Simulation summary

β-magnesium arsenide | LDA | K0 60 GPa
CoGa2Te4 (space group P-42m) | PET-OMat-S (machine-learned potential) | K0 31 GPa
ZrTi2N3 (space group C2/m, monoclinic), C2/m atomic arrangement | PET-OMat-S (machine-learned potential) | K0 247 GPa
wurtzite cadmium selenide | PBE+SOC | K0 45 GPa; vs observed: bulk modulus = 53 GPa (wurtzite)
simple cubic tin | LDA | K0 57 GPa; vs observed: Sn (I41/amd): bulk modulus = 54.2 GPa
ordered Hf0.75Zr0.25Se2 (space group Pmm2, orthorhombic) | SevenNet-0 (machine-learned potential) | K0 96 GPa
SrRuO2S (space group P4/mmm, tetragonal) | MACE-MPA-0 (machine-learned potential) | K0 94 GPa
ordered AlP0.5As0.5 (space group P3m1, trigonal) | GFN1-xTB (tight binding) | K0 68 GPa
La2YAlO6 (space group C2/m, monoclinic) | SevenNet-0 (machine-learned potential) | K0 145 GPa
Hf (space group Fm-3m) | PET-OMAD-S (machine-learned potential) | K0 110 GPa; vs observed: Hf (hcp, P63/mmc): bulk modulus = 109 GPa
In4P2AsSb (space group P-42m, tetragonal) | GGA-PBEsol | K0 56 GPa
ordered In0.5Ga0.5Se (space group P4/mmm, tetragonal) | PET-OMAD-S (machine-learned potential) | K0 60 GPa
K4ZnBiAs (space group R3m, rhombohedral) | GGA-PBE | K0 13 GPa
ordered HgTe0.75Se0.25 (space group P-43m, cubic) | LDA | K0 49 GPa
TiCu (space group P-6m2, hexagonal) | EAM (force field) (remark: doubtful: it relaxed to a cell whose proportions differ from the given one's by over 8%) | K0 97 GPa
In2Al2P3Sb (space group Pm, monoclinic) | LDA | K0 68 GPa
Li2AuAgZn2 (space group P-6m2) | SevenNet-l3i5 (machine-learned potential) | K0 65 GPa
ScNiP (space group F-43m, cubic) | r²SCAN | K0 129 GPa
chalcopyrite magnesium silicon arsenide (space group I-42d, tetragonal) | SevenNet-0 (machine-learned potential) | K0 59 GPa
ordered InSb0.5As0.5 (space group P-4m2, tetragonal) | SevenNet-0 (machine-learned potential) | K0 40 GPa
ordered AlAs0.75Sb0.25 (space group Amm2, orthorhombic) | PBE+D3 | K0 64 GPa
NaCuF2 (space group P4/mmm, tetragonal) | GGA-PBE | K0 62 GPa
Co3Fe (space group Pm-3m, cubic) | LDA (remark: not the ground state) | K0 187 GPa
gallium nitride (GaN) | GGA-PBEsol | K0 189 GPa; vs observed: bulk modulus = 188 GPa (hexagonal)